Computed values

Ni3B in Pnma, [010] axis strained uniaxially by -2.4%
functional: DFT (r2SCAN)
density of states within about 0.4 eV of the Fermi level: 0.843 states/eV per atom
energy relative to the unstrained cell: 3.969 meV/atom
uniaxial stress, positive in tension: -5.743 GPa

RhCu in Pmmn
functional: DFT-LDA
density of states within about 0.4 eV of the Fermi level: 1.082 states/eV per atom

Ba3ZrRu2O9 in P63/mmc
functional: DFT (PBEsol)
density of states within about 0.4 eV of the Fermi level: 0.449 states/eV per atom

Ge3Sb2Se3Te3 in C2/m, +1.6% biaxial strain in the (001) plane
functional: DFT (PBEsol)
density of states within about 0.4 eV of the Fermi level: 0.281 states/eV per atom
energy relative to the unstrained cell: 4.268 meV/atom
mean in-plane stress, positive in tension: 1.625 GPa

Sn3As4 in P63/m
functional: DFT (r2SCAN)
density of states within about 0.4 eV of the Fermi level: 0.276 states/eV per atom

ZrTa2Nb3N6 in C2/m
functional: DFT (PBEsol)
density of states within about 0.4 eV of the Fermi level: 0.406 states/eV per atom

MgAg2 in Cmcm
functional: DFT (PBEsol)
density of states within about 0.4 eV of the Fermi level: 0.313 states/eV per atom
energy relative to the Fd-3m structure: -86.94 meV/atom

CuAlCr4S8 in F-43m, under 8 GPa
functional: DFT (PBE)
density of states within about 0.4 eV of the Fermi level: 0.125 states/eV per atom
spin polarisation near the Fermi level: 25.63 %
largest spin moment on one atom: 2.888 μB
measured: CuAlCr4S8 (F-43m) at ambient pressure: ordered moment = 2.2 μB (for Cr, 2 K, powder neutron diffraction)

Cr2Zr2C3Si in P3m1
functional: DFT-LDA
density of states within about 0.4 eV of the Fermi level: 0.625 states/eV per atom
spin polarisation near the Fermi level: 21.45 %
largest spin moment on one atom: 0.989 μB

Sn4Pb9Si3 in P3m1
functional: DFT (r2SCAN)
density of states within about 0.4 eV of the Fermi level: 0.226 states/eV per atom

Nb2TiWS8 in Cm
functional: DFT (r2SCAN)
density of states within about 0.4 eV of the Fermi level: 0.339 states/eV per atom

ordered Hf0.5Ti1.5N in Pmn21, -2.4% biaxial strain parallel to (001)
functional: WC
density of states within about 0.4 eV of the Fermi level: 0.529 states/eV per atom

Hf2Zr3NbN6 in P3m1
functional: SCAN
density of states within about 0.4 eV of the Fermi level: 0.271 states/eV per atom

Bi in P4/nmm
functional: PW91
remark: doubtful
density of states within about 0.4 eV of the Fermi level: 0.593 states/eV per atom

Bi7AsSe4 in P3m1, +3% shear strain between [1-100] and [0001]
functional: r2SCAN+rVV10
density of states within about 0.4 eV of the Fermi level: 0.365 states/eV per atom

AlBP2 in P-6m2
functional: PBE+D3(BJ)
density of states within about 0.4 eV of the Fermi level: 0.327 states/eV per atom

MgCdCuO3 in P3m1
functional: DFT (PBEsol)
density of states within about 0.4 eV of the Fermi level: 0.425 states/eV per atom
spin polarisation near the Fermi level: -26.00 %
largest spin moment on one atom: 0.466 μB

Co2NiSi6 in Fmmm
functional: DFT (PBEsol)
density of states within about 0.4 eV of the Fermi level: 0.267 states/eV per atom

WTiRu2O8 in P2/m, [001] axis strained uniaxially by +1.5%
functional: DFT (PBEsol)
density of states within about 0.4 eV of the Fermi level: 0.514 states/eV per atom
energy relative to the unstrained cell: 0.945 meV/atom
uniaxial stress, positive in tension: 2.024 GPa

Hf2SSe2Te in P3m1, P3m1 order with 30% unlike pairs
functional: SCAN
density of states within about 0.4 eV of the Fermi level: 0.142 states/eV per atom

CoAgCu in P3m1, -1.5% biaxial strain parallel to (0001)
functional: DFT (PBE)
density of states within about 0.4 eV of the Fermi level: 0.781 states/eV per atom
largest spin moment on one atom: 1.641 μB
energy relative to the unstrained cell: 5.575 meV/atom
mean in-plane stress, positive in tension: -4.957 GPa

Zr2Al3C4 in P63/mmc, +4.5% shear strain between [0001] and [11-20]
functional: WC
density of states within about 0.4 eV of the Fermi level: 0.114 states/eV per atom

Hf2VRh in P4/mmm, P4/mmm ordering, 33% unlike pairs
functional: LAK
density of states within about 0.4 eV of the Fermi level: 0.962 states/eV per atom

Sr2RuSnO6 in I4/m
functional: DFT (PBEsol)
density of states within about 0.4 eV of the Fermi level: 0.358 states/eV per atom
spin polarisation near the Fermi level: -82.91 %
largest spin moment on one atom: 1.055 μB

Nb7Co6 μ phase, -1.5% biaxial strain parallel to (0001)
functional: DFT (r2SCAN)
density of states within about 0.4 eV of the Fermi level: 1.035 states/eV per atom

TaTi3Se8 in P-3m1, +3.6% biaxial strain in the (0001) plane, other dimensions held
functional: PBE+D3(BJ)
density of states within about 0.4 eV of the Fermi level: 0.401 states/eV per atom
energy relative to the unstrained cell: 23.72 meV/atom
mean in-plane stress, positive in tension: 4.935 GPa

MnFePt in I4mm
functional: vdW-DF-cx
density of states within about 0.4 eV of the Fermi level: 1.142 states/eV per atom
largest spin moment on one atom: 2.784 μB

V12AlSn3 in Pmmm, +2.25% biaxial strain parallel to (100)
functional: DFT (r2SCAN)
density of states within about 0.4 eV of the Fermi level: 1.127 states/eV per atom
mean in-plane stress, positive in tension: 4.757 GPa

ordered Sn0.75Si1.25GeC in P3m1
functional: MS2
density of states within about 0.4 eV of the Fermi level: 0.132 states/eV per atom

Li6In5Sn in P3m1
functional: DFT (PBEsol)
density of states within about 0.4 eV of the Fermi level: 0.331 states/eV per atom

MgFeCr4O8 in Imm2
functional: DFT (PBEsol)
remark: doubtful
density of states within about 0.4 eV of the Fermi level: 0.238 states/eV per atom
spin polarisation near the Fermi level: -97.26 %

W3MoTe8 in Pm, +0.75% uniaxial strain along [001]
functional: PBE+D3(BJ)
density of states within about 0.4 eV of the Fermi level: 0.308 states/eV per atom
energy relative to the unstrained cell: 0.156 meV/atom
uniaxial stress, positive in tension: 0.249 GPa